TiRh3Zn2 (P4/nmm) by r2SCAN -> E_form -0.74 eV per atom
Be3AlN3 (No. 194) by r2SCAN -> E_form -1.26 eV per atom
InAlN2 (Cm), Zr on Al's site by the study of a defect (r2SCAN+rVV10, against HSE06's band edges) -> energy of formation of the defect with the Fermi energy at the gap centre, in the growth limit that favours it -0.68 eV
(310) CdSnO2(OH)2 surface (No. 8) by r2SCAN (remark: may be polar) -> surface energy γ 0.76 J/m^2
alpha-stannous oxide by r2SCAN -> calculated smallest direct band-gap energy Eg,dir 2.36 eV [observed: smallest direct gap 2.27 eV]
(120) BeSiP2 surface (No. 33) by r2SCAN+rVV10 -> surface energy γ 1.21 J/m^2
double perovskite Ba2YSbO6 (Fm-3m) by r2SCAN -> elastic shear modulus 86 GPa, E-modulus 216 GPa
ordered Mg0.8Cd0.2O (No. 87) by HSE06 -> mean atomic volume 10.2 Å3/atom
KInTe2 (No. 140) by HSE06 -> E_form -0.84 eV per atom
TlSc23Se24S24 (No. 1) by HSE06 -> calculated Eg (with SOC) 1.34 eV
chalcopyrite TlCuS2 by HSE06 -> mean atomic volume 22.4 Å3/atom [observed: volume 21.87 Å³/atom (diffraction)]
Mn2TiO5 (Cmcm) by r2SCAN+U -> E_form -2.44 eV per atom
Pt3SnBi2 (No. 194) by r2SCAN+rVV10 -> B0 130 GPa
Cs2La2Ti3O10 (No. 139) by r2SCAN+U+rVV10 -> magnetic moment 0.00 μB per atom
ordered Ba0.5Ca0.5F2 (No. 141) by r2SCAN+U -> calculated smallest direct band-gap energy Eg,dir 7.57 eV
Mn9Pt2B8 (No. 71) by r2SCAN -> E_form -0.47 eV per atom